Computed values

| Crystal | Space group | Case | observed | Method | Remark | Result |
|---|---|---|---|---|---|---|
| Ba2ZnH6 | P-3m1, #164 | - | - | RPA@r2SCAN | - | ΔEf -0.43 eV/atom |
| D022 NbAl3 | I4/mmm | -1.5% uniaxial strain along [100], other dimensions held | - | GGA-PBEsol | - | electronic density of states near the Fermi level (within about 0.2 eV) 0.158 states/eV per atom; average electron speed at the Fermi level 2.967 10⁵ m/s; energy difference ΔE with respect to the unstrained lattice 2.885 meV atom⁻¹; uniaxial stress (tension positive) -4.004 GPa |
| ThOHF | R-3m, #166 | - | - | HSE06+D3(BJ) | - | lowest zone-center optical phonon frequency (negative if imaginary) 71.67 cm-1 |
| B2 CoGa | Pm-3m | +4.5% shear strain between [001] and [110] | - | optB88-vdW | - | electronic density of states near the Fermi level (within about 0.2 eV) 0.777 states/eV per atom; average electron speed at the Fermi level 2.488 10⁵ m/s; energy difference ΔE with respect to the unstrained lattice 7.433 meV atom⁻¹; tangential stress 4.323 GPa |
| GeSi2 | I41/amd, #141 | P = 0.5 GPa | - | r²SCAN | without LO-TO splitting | highest optical phonon frequency at Γ 493 cm-1 |
| BaCa3Zn4Ge4 | C2/m, #12 | - | - | HSE | - | ΔEf -0.54 eV/atom |
| Y3PdCd2 | P4/mmm, #123 | - | - | PET-OMat-S (machine-learned potential) | - | incompressibility 65 GPa |
| Zr4C5 | I4/m | - | - | GGA-PBEsol | without LO-TO splitting | highest optical phonon frequency at Γ 560 cm-1 |
| PbZrF6 | Fm-3m | - | - | HSE | - | calculated energy gap 7.00 eV |
| Na3TeF | Pm-3m, #221 | under biaxial strain of -2.4% in the (001) plane | - | DFT-LDA | without LO-TO splitting | highest optical phonon frequency at Γ 312 cm-1 |
| In4AlSb5 | R3m | - | - | MACE-MPA-0 (machine-learned potential) | - | incompressibility 42 GPa |
| GaAlS3 | Cmc21, #36 | - | - | HSE06+D3(BJ) | doubtful | conduction-band effective mass 0.43 mₑ |
| BaCuSn3 | I4mm, #107 | - | - | GGA-PBEsol | - | highest zone-center phonon frequency of the computed cell 179.4 cm-1 |
| Fe2CrCSn | P4/mmm, #123 | +3% axial strain along [001] at fixed cross-section | - | HSE | doubtful | energy difference ΔE with respect to the unstrained lattice 3.703 meV atom⁻¹; uniaxial stress (tension positive) 3.082 GPa |
| GaAlB3N5 | R3m, #160 | - | - | DFT-LDA | - | conduction-band effective mass 0.45 mₑ |
| CsCdSb | P63/mmc, #194 | - | - | PBEsol+D3(BJ) | without LO-TO splitting | highest optical phonon frequency at Γ 182 cm-1 |
| GaBiS4 | Cmmm, #65 | - | - | DFT-LDA | - | V/N 22.5 Å³/atom |
| LaPdSn2Si | I4mm | - | - | HSE | - | lowest zone-center optical phonon frequency (negative if imaginary) 73.66 cm-1 |
| Cs2AlF5 | P4/mmm, #123 | - | - | GGA-PBEsol | - | ε(0) 5.9 |
| Bi2Te2O7 | C2/m, #12 | - | - | HSE | - | calculated minimum vertical band gap 4.149 eV; direction-averaged hole mass mh (harmonic mean) 1.245 mₑ |
| ScTiGe | P4/nmm, #129 | - | - | DFT-LDA | - | calculated energy gap 0.00 eV |
| Sr2Cr3As2O2 | I-4m2, #119 | P = 8 GPa | - | GGA-PBEsol | - | V/N 14.7 Å³/atom |
| Cs2GeF2Cl4 | I4/mmm, #139 | P = 4 GPa | - | HSE | - | calculated minimum vertical band gap 4.089 eV |
| HgAl4Sb4S | R3m, #160 | - | - | PET-OMat-S (machine-learned potential) | - | C44 22.20 GPa; Poisson's ratio (Hill) 0.277; polycrystalline P-wave velocity 4.165 km s⁻¹; transverse sound velocity vt of the polycrystalline aggregate 2.312 km s⁻¹; Debye characteristic temperature from elastic data 247.8 K |
| Si7C | P-4m2, #115 | - | - | CHGNet 0.3.0 (machine-learned potential) | doubtful: it relaxed to a cell whose proportions differ from the given one's by over 8% | V/N 16.8 Å³/atom |
| VSe4 | P4/mcc | - | - | MACE-MPA-0 (machine-learned potential) | - | ΔEf -0.38 eV/atom |
| In3AlP2Sb2 | Pmm2, #25 | - | - | GGA-PBEsol | - | Debye characteristic temperature from elastic data 251.5 K |
| Heusler NbCo2Al | Fm-3m | - | ordered moment = 0.67 μB (for Co) | rSCAN | - | electronic density of states near the Fermi level (within about 0.2 eV) 0.212 states/eV per atom; average electron speed at the Fermi level 4.472 10⁵ m/s; degree of spin polarisation around EF 99.98 %; largest local spin magnetic moment μ_spin 1.168 Bohr magnetons |
| InGa3PSb3 | P3m1 | +2% uniaxial strain along [0001] | - | r²SCAN | - | lowest zone-center optical phonon frequency (negative if imaginary) 33.54 cm-1 |
| Sr2MgP2 | Cmc21, #36 | - | - | r2SCAN+D3(BJ) | doubtful: it includes the strain energy of another functional's geometry | ΔEf -1.25 eV/atom |
| ZrCl3Br | Pmn21, #31 | - | - | r2SCAN+D3(BJ) | - | crystallographic density Dx 2.785 g/cc; nearest-neighbor distance averaged over all atoms 2.353 Å; unit-cell parameter a 7.763 Å; cell length b 6.806 Å; c lattice constant 6.264 Å; mean distance between the zirconium site and the 4 closest atoms 2.361 Å |
| YLuH4 | P4/mmm, #123 | superlattice with 1/1 periodicity | - | WC | - | V/N 10.7 Å³/atom |